We ran DFT-PBEsol on the (100) face of W<sub>2</sub>NbCN<sub>2</sub> (space group C2) (6.1 Å film) and found that its electronic density of states near the Fermi level (within about 0.2 eV) is 0.491 states/eV per atom.
We ran DFT-PBEsol on the (11-20) face of In<sub>2</sub>PSb (space group R-3m) (3.9 Å film) (remark: doubtful) and found that its electronic density of states near the Fermi level (within about 0.2 eV) is 0.309 states/eV per atom.
When Ca6N2AsP (space group Pmn21) is calculated with DFT-PBE, the hole effective mass m<sub>h</sub>* harmonically averaged over directions is 0.345 m_e.
We ran HSE06@PBE on the (100) surface of GaAlN2 (space group Pmn21) (7.9 Å film) and found that its EA is 3.25 eV.
When the (110) face of 3C-SiC (space group F-43m) (15.5 Å film, hydrogen-capped) is calculated with DFT-PBE, the ionization energy is 5.06 eV.
Experiment gives bulk V2Mn2O7 (beta, monoclinic thortveitite-like, C2/m) a band gap of 1.75 eV (powder, UV-vis diffuse reflectance). When the (110) face of beta-V<sub>2</sub>Mn<sub>2</sub>O<sub>7</sub> (space group C2/m) (10.2 Å film) is calculated with PBE+U, the computed E<sub>g</sub> is 1.70 eV.
When NbS2 (phase not stated) is measured, the formation enthalpy is -356 kJ/mol (298.15 K). We ran PET-MAD-S 1.6 (machine-learned potential) on NbS<sub>2</sub> (niobium sulfide) (space group P6<sub>3</sub>/mmc) (remark: doubtful: it includes the strain energy of another functional's geometry) and found that its enthalpy of formation is -1.21 eV per atom.
When the neutral V<sub>Al</sub> defect (site 1 of 2) in GaAl<sub>2</sub>N<sub>3</sub> (gallium aluminum nitride) (space group P3m1) (24-atom cell, from the pure elements) is calculated with PET-OMat-S (machine-learned potential), the formation energy E<sub>f</sub> is 8.89 eV.
When the Cd<sub>Al</sub> defect (site 1 of 4) in Rh-Co-Ni-Al compound RhCo<sub>3</sub>Ni<sub>4</sub>Al<sub>8</sub> (space group P4/mmm) (12.5% Cd) is calculated with DFT (LDA), the lattice parameter a is 2.838 Å, the c-axis length is 23.32 Å, the doped-site bond distance d<sub>avg</sub>, averaged over the 14 nearest neighbours is 2.786 Å and the relative change in volume per atom is 2.926 %.
We ran DFT (LDA) on the neutral V<sub>Ge</sub> defect in PbGe (lead germanide) (space group F-43m) (32-atom cell) and found that its electronic density of states near the Fermi level (within about 0.4 eV) is 0.300 states/eV per atom.
We ran DFT (LDA) on the Ag-In compound Ag<sub>3</sub>In (space group P-3m1) and found that its enthalpy of formation is 0.03 eV per atom.
We ran DFT-PBEsol on the (110) surface of zinc-blende GaN (space group F-43m) (9.6 Å film) (remark: doubtful: it includes the strain energy of another functional's geometry) and found that its specific surface energy is 2.01 J/m2.
We ran PBE+D3 on the As<sub>Te</sub> defect in Bi<sub>2</sub>TeI (space group R-3m) (1 in 8) (remark: doubtful: it includes the strain energy of another functional's geometry) and found that its substitution energy E<sub>sub</sub> is 0.58 eV.
When ZrSiO<sub>4</sub> (space group C2) is calculated with DFT-PBEsol, the avg. distance from Zr to its 4 NNs is 2.010 Å.
In the lab, bulk Ge2SSe (alloy, Pnma) shows a smallest direct gap of 1.38 eV (polarised absorption and photoreflectance). When an isolated sheet of Ge<sub>2</sub>SSe (space group Pmc2<sub>1</sub>) (2 layers) is calculated with HSE06@PBE, the computed direct band gap is 1.717 eV.
We ran DFT-r2SCAN on an isolated sheet of La<sub>2</sub>O<sub>2</sub>Bi<sub>2</sub>SeS<sub>3</sub> (remark: doubtful) and found that its EA is 4.56 eV.